r²SCAN+rVV10 gives ordered Ge₀.₄Sn₀.₆ (R3m, No. 160) a calculated band gap of 0.00 eV. PET-OMat-S (machine-learned potential) gives Rb3RhH6 (Fm-3m) a bulk modulus of 21 GPa. LDA gives ordered Ba₀.₅Sr₀.₅O₂ (Cmmm, No. 65) (+0.5% biaxial strain in the (100) plane) a volume of 14.4 Å³ per atom. r2SCAN gives intermetallic Hf₂VAu (P4/mmm, No. 123) a density of states within about 0.2 eV of the Fermi level of 1.057 states/eV per atom and a mean Fermi velocity of 3.404 10⁵ m/s. PBEsol gives strontium magnesium selenide (SrMg₂Se₃) (Immm, No. 71) a transverse speed of sound in a polycrystal of 2.570 km/s and an elastic Debye temperature of 297.3 K. r2SCAN predicts that lanthanum zinc arsenide (LaZnAs) (P6₃/mmc, No. 194) has an energy of formation of -0.97 eV per atom. Experiment gives KNbO3 (R3m) a highest zone-centre phonon of 600 cm⁻¹ (A1(TO) frequency). PBEsol predicts that rhombohedral potassium niobate (remark: without LO-TO splitting) has a top optical phonon of 574 cm⁻¹. HSEsol gives sodium copper tantalum sulfide (Na₂CuTaS₄) (I4̄2m, No. 121) (remark: without LO-TO splitting) a top optical phonon of 440 cm⁻¹. HSE06 gives intermetallic SrAlPd₂Ga (I4̄m2, No. 119) (on the lattice of SrMgPd2Ga) a density of states within about 0.2 eV of the Fermi level of 0.412 states/eV per atom. HSE06 gives intermetallic MgYInCu (F4̄3m, No. 216) (on the lattice of MgYAgCu) a density of states within about 0.2 eV of the Fermi level of 0.287 states/eV per atom and a mean Fermi velocity of 8.814 10⁵ m/s. r2SCAN gives C₄HfNbSi₂ (P3m1, No. 156) (-0.75% biaxial strain in the (0001) plane) a density of states within about 0.2 eV of the Fermi level of 0.366 states/eV per atom, an energy relative to the unstrained cell of 1.633 meV/atom and a mean in-plane stress, positive in tension of -2.754 GPa. rev-vdW-DF2 predicts that intermetallic YZnSn₂ (P4/nmm, No. 129) (+1% biaxial strain in the (001) plane) has a calculated band gap of 0.00 eV.